DFT results

* Cs2UO2Cl4 (space group C2/m), +2.25% biaxial strain in the (001) plane: SevenNet-0+D3(BJ) (machine-learned potential) volume 30.2 Å³ per atom; vs experiment: unstrained Cs2UO2Cl4 (C2/m): volume 29.24 Å³/atom (diffraction)
* Sb3Se4 (space group P63/m): DFT (r2SCAN) volume 28.5 Å³ per atom
* SnAu (space group Pm-3m): PET-MAD-S 1.6 (machine-learned potential) volume 21.6 Å³ per atom; vs experiment: SnAu (P63/mmc): volume 22.35 Å³/atom (diffraction)
* tetragonal perovskite SnSrO3, at 1.5 gigapascals: DFT (PBEsol) volume 13.1 Å³ per atom; vs experiment: SnSrO3 (Pnma) at ambient pressure: volume 13.07 Å³/atom (diffraction)
* WYP3 (space group Cmcm): SevenNet-l3i5 (machine-learned potential) (remark: doubtful: it relaxed to a cell whose proportions differ from the given one's by over 8%) volume 26.7 Å³ per atom
* Hg3Sc2Sb4 (space group P-43m): PET-MAD-S 1.6 (machine-learned potential) volume 32.4 Å³ per atom
* Ni4Ti3Ge4 (space group Immm), (001) in-plane biaxial strain of +1%: DFT (r2SCAN) volume 13.9 Å³ per atom
* GaAl5P6 (space group P31m), +1% uniaxial strain along [11-20]: GFN1-xTB (tight binding) volume 21.7 Å³ per atom
* NiCo5Ir (space group I4mm): DFT (r2SCAN) volume 11.4 Å³ per atom
* SnSc3O2 (space group P63/mmc): hybrid DFT (HSE06) volume 14.6 Å³ per atom
* BaLa5S8 (space group I-4): hybrid DFT (HSE06) volume 24.4 Å³ per atom
* MnB4 (space group Pnnm), uniaxial strain ε = +0.75% along [100]: DFT (PBEsol) volume 7.2 Å³ per atom; vs experiment: unstrained MnB4 (C2/m): volume 7.33 Å³/atom (diffraction)
* Pb3CdS2Se2 (space group R3m), -2.25% biaxial strain in the (11-20) plane: DFT (r2SCAN) volume 25.8 Å³ per atom
* IrRuY (space group Imma), (001) in-plane biaxial strain of -2.4%: DFT (PBEsol) volume 17.1 Å³ per atom
* Er2NO (space group R-3m): SevenNet-l3i5 (machine-learned potential) (remark: not the ground state) volume 13.8 Å³ per atom
* Cs2CaZn2Te4 (space group C2/m): PET-OMat-S (machine-learned potential) volume 37.3 Å³ per atom
* Ga4B2N4AsP (space group Cm): PET-OMat-S (machine-learned potential) volume 12.2 Å³ per atom
* Al5P2As3 (space group Imm2): DFT (r2SCAN) volume 21.9 Å³ per atom
* Pb3Te2Br2 (space group C2/m): MS1 volume 38.3 Å³ per atom
* LuKO2 (space group P63/mmc), at 20 gigapascals: hybrid DFT (HSE06) volume 13.3 Å³ per atom
* SnCu8Ge (space group P422): r2SCAN+SOC volume 14.1 Å³ per atom
* La2RbKO4 (space group P-6m2): DFT (r2SCAN) volume 19.2 Å³ per atom
* Al2NiCo (space group P4/mmm): SevenNet-0 (machine-learned potential) volume 11.9 Å³ per atom
* chalcopyrite ZnGeAs2 (space group I-42d), +1% biaxial strain in the (100) plane: DFT (r2SCAN) volume 22.8 Å³ per atom; vs experiment: unstrained ZnGeAs2 (I-42d): volume 22.40 Å³/atom (diffraction)
* IrMnZrGe (space group F-43m): DFT (PBEsol) volume 14.6 Å³ per atom
* ZnHgSeTe (space group Pmn21), uniaxial strain ε = +1% along [100]: Stillinger-Weber (force field) volume 27.9 Å³ per atom
* TaSc2N3O (space group Immm): DFT (r2SCAN) volume 12.6 Å³ per atom
* Mn3CoIn4 (space group P4/mmm): DFT (r2SCAN) volume 17.6 Å³ per atom
* Al4Co3 (space group I4/mmm), (001) in-plane biaxial strain of -0.75%: DFT (PBEsol) volume 12.3 Å³ per atom
* C5N4 (space group R3c): rev-vdW-DF2 volume 14.0 Å³ per atom
* Ni4Ta3 (space group I4/mmm): DFT (r2SCAN) volume 13.7 Å³ per atom
* CoMoSi (space group F-43m): hybrid DFT (HSE06) volume 13.8 Å³ per atom